Computed values

Q: What does r2SCAN+U give for rhombohedral Cr9O14 (#155)?
A: The max. atomic moment is 2.41 μ_B, the μ_0M is 0.00 T and the energy advantage of parallel spin alignment over the best alternative arrangement is -43 meV per magnetic atom.

Q: What does r2SCAN+U give for NbWO5 (P4/n)?
A: The max. atomic moment is 0.32 μ_B, the μ_0M is 0.00 T and the energy advantage of parallel spin alignment over the best alternative arrangement is -33 meV per magnetic atom.

Task: estimate the r2SCAN result for cubic Ta7CrFe8Sb8 (#216).
Answer: max. atomic moment 2.93 μ_B, μ_0M 0.03 T, unsigned degree of spin polarisation at E_F 100 % and energy advantage of parallel spin alignment over the best alternative arrangement 4 meV per magnetic atom

Task: estimate the r2SCAN result for tetragonal K4Ca4Mn8Sn3Sb5 (#99).
Answer: max. atomic moment 4.18 μ_B, μ_0M 0.00 T, unsigned degree of spin polarisation at E_F 0.00 % and energy advantage of parallel spin alignment over the best alternative arrangement -209 meV per magnetic atom

Task: estimate the r2SCAN+U result for orthorhombic PdRh3Mo2O12 (#35).
Answer: max. atomic moment 0.65 μ_B, μ_0M 0.06 T, unsigned degree of spin polarisation at E_F 81 % and energy advantage of parallel spin alignment over the best alternative arrangement -21 meV per magnetic atom

Task: estimate the HSE06 result for MnFeTi2O6 (R3).
Answer: max. atomic moment 4.15 μ_B, μ_0M 0.11 T and energy advantage of parallel spin alignment over the best alternative arrangement -28 meV per magnetic atom

Q: What does r2SCAN give for cubic Ni7Pt (#225)?
A: The max. atomic moment is 0.93 μ_B, the μ_0M is 0.73 T, the unsigned degree of spin polarisation at E_F is 72 % and the energy advantage of parallel spin alignment over the best alternative arrangement is 66 meV per magnetic atom.

Q: What does r2SCAN+U give for tetragonal Na2PbNiO4 (#91)?
A: The max. atomic moment is 1.70 μ_B, the μ_0M is 0.00 T and the energy advantage of parallel spin alignment over the best alternative arrangement is -2 meV per magnetic atom.

In experiments on Co2FeSi (Fm-3m), the ordered moment is 2.6 μB (L2_1 full Heusler, for Fe, 300 K, XMCD at L2) and the saturation magnetisation is 1.508 T (L21).
Q: What does r2SCAN give for Co2FeSi (Fm-3m)?
A: The max. atomic moment is 3.10 μ_B, the μ_0M is 1.59 T, the unsigned degree of spin polarisation at E_F is 71 % and the energy advantage of parallel spin alignment over the best alternative arrangement is 185 meV per magnetic atom.

As measured, FeNi2 (alloy, Fm-3m) has a saturation moment per atom of 1.444 μB (2 K, SQUID).
Task: estimate the r2SCAN result for orthorhombic FeNi2 (#62).
Answer: max. atomic moment 3.12 μ_B, μ_0M 1.59 T, unsigned degree of spin polarisation at E_F 51 % and energy advantage of parallel spin alignment over the best alternative arrangement 92 meV per magnetic atom

Task: estimate the r2SCAN+U result for orthorhombic RhVO4 (#74).
Answer: max. atomic moment 0.78 μ_B, μ_0M 0.00 T and unsigned degree of spin polarisation at E_F 0.00 %

Q: What does r2SCAN give for tetragonal LiTaNb2HO3 (#123)?
A: The max. atomic moment is 0.22 μ_B, the μ_0M is 0.00 T, the unsigned degree of spin polarisation at E_F is 0.00 % and the energy advantage of parallel spin alignment over the best alternative arrangement is -4 meV per magnetic atom.

Task: estimate the r2SCAN+U result for rutile MoO2.
Answer: max. atomic moment 1.24 μ_B, μ_0M 0.67 T, unsigned degree of spin polarisation at E_F 100 % and energy advantage of parallel spin alignment over the best alternative arrangement 95 meV per magnetic atom

Task: estimate the r2SCAN+U result for monoclinic CaCrP2O7 (#14).
Answer: max. atomic moment 3.09 μ_B, μ_0M 0.00 T and energy advantage of parallel spin alignment over the best alternative arrangement -4 meV per magnetic atom

Task: estimate the r2SCAN result for hexagonal Ni2MnSeS2 (#194).
Answer: max. atomic moment 4.22 μ_B, μ_0M 0.00 T and energy advantage of parallel spin alignment over the best alternative arrangement -46 meV per magnetic atom

Task: estimate the r2SCAN result for tetragonal K6SrBi (#129) (remark: the magnetic order is undecided).
Answer: max. atomic moment 0.04 μ_B, μ_0M 0.01 T and unsigned degree of spin polarisation at E_F 7 %

Task: estimate the r2SCAN+U result for monoclinic CaV3O8 (#11) (remark: the magnetic order is undecided).
Answer: max. atomic moment 0.42 μ_B, μ_0M 0.08 T and energy advantage of parallel spin alignment over the best alternative arrangement 0.0 meV per magnetic atom

Task: estimate the r2SCAN result for monoclinic NiReO4 (#13).
Answer: max. atomic moment 1.50 μ_B, μ_0M 0.19 T, unsigned degree of spin polarisation at E_F 100 % and energy advantage of parallel spin alignment over the best alternative arrangement 48 meV per magnetic atom

Task: estimate the r2SCAN result for monoclinic Li2Ni9Si3O16 (#8).
Answer: max. atomic moment 1.67 μ_B, μ_0M 0.00 T and energy advantage of parallel spin alignment over the best alternative arrangement -84 meV per magnetic atom

Task: estimate the r2SCAN result for CoS (R3m).
Answer: max. atomic moment 0.59 μ_B, μ_0M 0.00 T, unsigned degree of spin polarisation at E_F 0.00 % and energy advantage of parallel spin alignment over the best alternative arrangement -6 meV per magnetic atom

Task: estimate the r2SCAN result for cubic Hf3TiPt4 (#229) (remark: the magnetic order is undecided).
Answer: max. atomic moment 0.54 μ_B, μ_0M 0.00 T, unsigned degree of spin polarisation at E_F 0.00 % and energy advantage of parallel spin alignment over the best alternative arrangement -1 meV per magnetic atom

Task: estimate the r2SCAN+U result for NiSi(BO3)2 (R-3) (remark: the magnetic order is undecided).
Answer: max. atomic moment 1.74 μ_B, μ_0M 0.29 T and energy advantage of parallel spin alignment over the best alternative arrangement 0.0 meV per magnetic atom

Q: What does r2SCAN give for Mn2GeAs3 (Imm2)?
A: The max. atomic moment is 3.98 μ_B, the μ_0M is 0.00 T, the unsigned degree of spin polarisation at E_F is 0.00 % and the energy advantage of parallel spin alignment over the best alternative arrangement is -16 meV per magnetic atom.

Task: estimate the r2SCAN result for tetragonal V5WSi2 (#81) (remark: the magnetic order is undecided).
Answer: max. atomic moment 0.19 μ_B, μ_0M 0.00 T, unsigned degree of spin polarisation at E_F 3 % and energy advantage of parallel spin alignment over the best alternative arrangement 0.0 meV per magnetic atom